Computed values

MoTeS (space group Pnnm) | r2SCAN+rVV10 | theoretical density: 6.51 g/cc | formation energy ΔE_cp relative to the most competing phases: 9 meV per atom | cohesive energy: 4.50 eV per atom
Sc₃Ni₂Si₂I (space group P6₃/mmc) | r2SCAN | shear elastic modulus: 38 GPa | Young modulus: 98 GPa
W₂CoB₂ (space group Immm) | r2SCAN | average volume per atom: 10.2 Å^3/atom; vs experiment: volume = 10.26 Å³/atom (diffraction)
HgIn₂(P₂S₆)₂ (space group P2) | r2SCAN+rVV10 | shear elastic modulus: 16 GPa | Young modulus: 39 GPa
PdSb₁₈Te₉ (space group P2/m) | r2SCAN+rVV10 | average volume per atom: 31.2 Å^3/atom
GaVO₄ (space group C2/m) | r2SCAN | theoretical density: 4.52 g/cc | formation energy ΔE_cp relative to the most competing phases: 24 meV per atom | cohesive energy: 5.45 eV per atom
SrSc₇In₇TiF₄₈ (space group P1) | r2SCAN0 | net spin moment: 0.00 μB per atom
ScNi2Si3 (space group I4/mmm) | r2SCAN | net spin moment: 0.00 μB per atom
LiVMo2S6 (space group P63/mcm) | r2SCAN | Wulff area fraction of the main facet family: 60 % | elongation of the equilibrium morphology: 1
Be8B2Cl5F17 (space group Pm) | r2SCAN | ΔH_f: -2.97 eV per atom
CsY₂Ru₆Ge₄As₂ (space group I4/mmm) | r2SCAN | shear elastic modulus: 46 GPa | Young modulus: 115 GPa
(110)-oriented Zr₃AlGe₂Si₃ surface (space group Cmcm) | r2SCAN | work function φ: 4.11 eV
LiIn₂SbN₄ (space group Pmn2₁) | r2SCAN+rVV10 | theoretical density: 6.00 g/cc | cohesive energy: 3.74 eV per atom
Be₂NiAl₂GeO₈ (space group P2₁/c) | r2SCAN+U | ΔH_f: -2.65 eV per atom
Ti₁₂Ga₅C₆Te (space group P6̄m2) | PBEsol | shear elastic modulus: 113 GPa | Young modulus: 272 GPa
Lu₂Si₂O₇ (space group Fd3̄m) | r2SCAN (remark: without LO-TO splitting) | maximum zone-center phonon frequency (no LO-TO splitting): 802 cm-1
Mg₂Sc₇InTiTe₁₄Se₂ (space group R3m) | r2SCAN+rVV10 | average volume per atom: 30.3 Å^3/atom
Mg11CdZn12O24 (space group Pm) | r2SCAN+rVV10 | calculated band gap: 2.36 eV
LiCa3AlAs2S2 (space group P2/m) | r2SCAN+rVV10 | net spin moment: 0.00 μB per atom
Mg₁₀(CN₂)₉BrCl (space group P3̄m1) | HSE06 | calculated band gap: 3.33 eV
Ca₂Hg₅Cd₅O₁₀(OH)₂Cl₂ (space group R3m) | HSE06+D3 | calculated minimum direct band gap: 2.40 eV | theoretical density: 7.09 g/cc
Cs₂Pt₄Ge₃Si (space group Amm2) | r2SCAN | net spin moment: 0.00 μB per atom
YHfAu₆ (space group P2₁/m) | r2SCAN | theoretical density: 15.95 g/cc | formation energy ΔE_cp relative to the most competing phases: 8 meV per atom | cohesive energy: 4.50 eV per atom | Fermi-level density of states: 0.34 per eV per atom
RbWO3 (space group Pm-3m), (210) surface | r2SCAN | work function φ: 2.36 eV
Sc3Co2Si3 (space group Cmcm) | r2SCAN | ΔH_f: -0.80 eV per atom
half-Heusler ScNiSb | G0W0 with spin-orbit coupling | calculated band gap: 0.71 eV; vs experiment: band gap = 0.38 eV (Arrhenius fit of resistivity)
Hg₂Cd₂TeSe₃ (space group C2), temperature: 300 | r2SCAN+rVV10 | lattice contribution to the thermal conductivity at 300 K, maximized over direction (Boltzmann equation, r2SCAN functional): 0.43 W m⁻¹ K⁻¹ | isotopically pure average lattice thermal conductivity at 300 K (r2SCAN, BTE): 0.42 W m⁻¹ K⁻¹ | 4-phonon to total scattering rate ratio for heat-carrying modes (phonon BTE, r2SCAN, 300 K): 39.8 % | κ-weighted median phonon MFP (r2SCAN, BTE, 300 K): 4.4 nm | phononic thermal conductivity κ_ph parallel to the crystallographic a axis at 300 K from the BTE at the r2SCAN level: 0.42 W m⁻¹ K⁻¹ | κ_ph(300 K) parallel to b from the Peierls–Boltzmann equation at the r²SCAN level: 0.40 W m⁻¹ K⁻¹
Ti(CN₂)₂ (space group Pbcn) | HSE06 | calculated band gap: 2.57 eV
Pt₄Cu₂ZnAl (space group P4/mmm) | r2SCAN | ΔH_f: -0.60 eV per atom
(103)-oriented Mn₄RuSiB₂ surface (space group I4/mcm) | r2SCAN | surface energy: 2.24 J m⁻²
BeAl2SbAsTe (space group P3m1) | r2SCAN+rVV10 | theoretical density: 4.32 g/cc | formation energy ΔE_cp relative to the most competing phases: 56 meV per atom | cohesive energy: 3.67 eV per atom
In₃AsTe₃ (space group I4̄3m) | r2SCAN+rVV10 | area-averaged γ of the equilibrium crystal shape (ECS): 0.49 J m⁻² | flatness of the Wulff polyhedron: 1 | elongation of the equilibrium morphology: 1 | sphericity of the Wulff shape: 0.95 | energy of formation of a 5 nm nanocrystal: -0.249 eV per atom